[PET-OMat-S (machine-learned potential)] As4CsFe4Rb (Cmmm), biaxial ε∥ = -2.4%, (100) plane: volume per atom = 21 Å³/atom
[WC] Ag (Fm-3m): volume per atom = 17 Å³/atom [observed: volume 16.87 Å³/atom (diffraction)]